| Formula | Symmetry | System | experiment | Method | Result |
|---|---|---|---|---|---|
| ordered Sc0.5In0.5N | P3m1, #156 | - | - | GGA-PBEsol | Hill-averaged shear modulus G_H 47.05 GPa; polycrystalline Young's modulus (Hill) 126.9 GPa; C11 224.8 GPa; C12 124.2 GPa; C13 106.5 GPa |
| La3AlGe | Pm-3m, #221 | - | - | PET-OMat-S (machine-learned potential) | Hill-averaged shear modulus G_H 24.19 GPa; polycrystalline Young's modulus (Hill) 58.88 GPa; C11 101.5 GPa; C12 1.29 GPa; C44 14.14 GPa; ν_H 0.217 |
| altaite (lead telluride) | - | - | shear modulus 22.6 GPa, Young's modulus 56 GPa (cubic, polycrystal, 293 K, isotropic average from single-crystal data), C11 105.3 GPa (altaite, 298 K), C12 7 GPa (single crystal, 300 K), C44 13.43 GPa (rock salt, 300 K), Poisson's ratio 0.28 (300 K, from measured sound speeds, ultrasonic pulse-echo) | GFN1-xTB (tight binding) | Hill-averaged shear modulus G_H 49.64 GPa; polycrystalline Young's modulus (Hill) 127.0 GPa; C11 318.6 GPa; C12 -15.06 GPa; C44 14.98 GPa; ν_H 0.280 |
| ZB gallium arsenide | - | - | shear modulus 48.7 GPa, Young's modulus 123 GPa, C11 119 GPa (300 K), C12 53.8 GPa (zincblende, 300 K, recommended value), C44 59.2 GPa (cubic, single crystal) | GGA-PBEsol | Hill-averaged shear modulus G_H 43.17 GPa; polycrystalline Young's modulus (Hill) 107.2 GPa; C11 109.3 GPa; C12 49.17 GPa; C44 55.02 GPa |
| LaAs | P63/mmc | started as NiAs type | - | r²SCAN | Hill-averaged shear modulus G_H 36.28 GPa; polycrystalline Young's modulus (Hill) 91.87 GPa; E − E_rocksalt 207.6 meV per atom |
| InB5Al2N8 | I-4m2 | - | - | PET-OMat-S (machine-learned potential) | Hill-averaged shear modulus G_H 130.2 GPa; polycrystalline Young's modulus (Hill) 331.2 GPa; C11 412.5 GPa; C12 134.1 GPa; C13 155.3 GPa; C33 471.3 GPa |
| ZrTeO4 | Cmmm, #65 | - | - | SevenNet-l3i5 (machine-learned potential) | Hill-averaged shear modulus G_H 63.51 GPa; polycrystalline Young's modulus (Hill) 167.7 GPa; ν_H 0.320; isotropic aggregate V_P 6.556 km/s; polycrystalline transverse sound velocity 3.374 km/s; θ_D from the mean sound velocity 466.4 K |
| BaCaZr2O6 | P4/mmm | - | - | GGA-PBEsol | Hill-averaged shear modulus G_H 78.24 GPa; polycrystalline Young's modulus (Hill) 202.4 GPa; C11 331.6 GPa; C12 83.64 GPa; C13 76.26 GPa |
| ZrPtSn | F-43m | - | - | MACE-MPA-0+D3(BJ) (machine-learned potential) | Hill-averaged shear modulus G_H 55.53 GPa; polycrystalline Young's modulus (Hill) 148.1 GPa; C11 205.7 GPa; C12 120.0 GPa; C44 66.01 GPa; ν_H 0.334 |
| AlN | Fm-3m | - | AlN (P63mc): shear modulus 128 GPa (isotropic average), Young's modulus 345 GPa (bulk value) | rev-vdW-DF2 | Hill-averaged shear modulus G_H 222.3 GPa; polycrystalline Young's modulus (Hill) 513.4 GPa; C11 422.9 GPa; C12 160.4 GPa; C44 316.4 GPa |
| CrN (chromium nitride) | I4/mmm, #139 | - | CrN (Fm-3m): Young's modulus 400 GPa (298 K), Poisson's ratio 0.22 (film) | MACE-MPA-0 (machine-learned potential) | Hill-averaged shear modulus G_H 37.92 GPa; polycrystalline Young's modulus (Hill) 104.7 GPa; ν_H 0.380; isotropic aggregate V_P 5.564 km/s; polycrystalline transverse sound velocity 2.447 km/s; θ_D from the mean sound velocity 400.6 K |
| PdMg3 | Pm-3m, #221 | - | - | PET-OMat-S (machine-learned potential) | Hill-averaged shear modulus G_H 21.19 GPa; polycrystalline Young's modulus (Hill) 56.95 GPa; C11 66.25 GPa; C12 58.04 GPa; C44 52.59 GPa; ν_H 0.344 |
| Cd3S2Se | I-4m2 | - | - | PET-MAD-S 1.6 (machine-learned potential) | Hill-averaged shear modulus G_H 14.64 GPa; polycrystalline Young's modulus (Hill) 40.43 GPa; C11 81.79 GPa; C12 36.48 GPa; C13 51.30 GPa; C33 66.21 GPa |
| Li2TaAsO6 | R-3, #148 | - | - | MACE-MPA-0 (machine-learned potential) | Hill-averaged shear modulus G_H 106.8 GPa; polycrystalline Young's modulus (Hill) 261.5 GPa; C11 291.0 GPa; C12 58.57 GPa; C13 111.9 GPa; C33 278.6 GPa |
| MgCo2O4 (magnesium cobaltite) | Pmmn, #59 | - | - | GGA-PBE | Hill-averaged shear modulus G_H 42.82 GPa; polycrystalline Young's modulus (Hill) 117.8 GPa; ν_H 0.375; isotropic aggregate V_P 6.543 km/s; polycrystalline transverse sound velocity 2.926 km/s |
| AgIn4AuSn4 | C2 | - | - | PET-OMat-S (machine-learned potential) | Hill-averaged shear modulus G_H 9.10 GPa; polycrystalline Young's modulus (Hill) 25.59 GPa; ν_H 0.407; isotropic aggregate V_P 2.708 km/s; polycrystalline transverse sound velocity 1.074 km/s; θ_D from the mean sound velocity 122.2 K |
| HfGeSi2O8 | Cmm2, #35 | - | - | MACE-MPA-0 (machine-learned potential) | Hill-averaged shear modulus G_H 150.7 GPa; polycrystalline Young's modulus (Hill) 374.1 GPa |
| Mn3CoNi2P3 | Amm2, #38 | - | - | PET-OMat-S (machine-learned potential) | Hill-averaged shear modulus G_H 76.50 GPa; polycrystalline Young's modulus (Hill) 198.1 GPa |
| HfZrMo2O8 | P2/m, #10 | - | - | CHGNet 0.3.0+D3(BJ) (machine-learned potential) | Hill-averaged shear modulus G_H 81.45 GPa; polycrystalline Young's modulus (Hill) 219.4 GPa; ν_H 0.347; isotropic aggregate V_P 6.760 km/s; polycrystalline transverse sound velocity 3.272 km/s; θ_D from the mean sound velocity 496.4 K |
| Ti2TaNi2Al11 | P4mm, #99 | - | - | PET-OMat-S (machine-learned potential) | Hill-averaged shear modulus G_H 66.65 GPa; polycrystalline Young's modulus (Hill) 167.2 GPa; C11 198.8 GPa; C12 78.28 GPa; C13 71.34 GPa; C33 183.1 GPa |
| TeSnO4 | Cmmm, #65 | - | - | SevenNet-l3i5 (machine-learned potential) | Hill-averaged shear modulus G_H 59.86 GPa; polycrystalline Young's modulus (Hill) 159.2 GPa |
| CsRbPb2Cl6 | P4/mmm, #123 | - | - | MACE-MPA-0+D3(BJ) (machine-learned potential) | Hill-averaged shear modulus G_H 9.62 GPa; polycrystalline Young's modulus (Hill) 25.37 GPa; C11 51.35 GPa; C12 9.84 GPa; C13 9.01 GPa; C33 51.10 GPa |
| Rb2K2PCl | R-3m, #166 | - | - | PET-OMat-S (machine-learned potential) | Hill-averaged shear modulus G_H 4.85 GPa; polycrystalline Young's modulus (Hill) 12.41 GPa; C11 18.19 GPa; C12 6.50 GPa; C13 5.42 GPa; C33 14.10 GPa |
| Ba2AlNbO6 (barium aluminum niobate) | P4/mmm, #123 | in the Ba2FeNbO6 lattice | - | PET-OMat-S (machine-learned potential) | Hill-averaged shear modulus G_H 81.30 GPa; polycrystalline Young's modulus (Hill) 197.9 GPa; C11 240.5 GPa; C12 77.97 GPa; C13 81.91 GPa; C33 130.0 GPa |